Computed values

compound; space group; lab value; method; volume [Å^3/atom]
BeK2GeTe4; I-42m, no. 121; -; r2SCAN+rVV10; 30.3
V2SnO4; P1, no. 1; -; DFT-r2SCAN; 14.7
Ta4Mg3O12F2; C2/c, no. 15; -; DFT-r2SCAN; 11.4
Li2CdSnS4; Pmn21; volume 22.48 Å³/atom (296 K, diffraction); DFT-r2SCAN; 22.8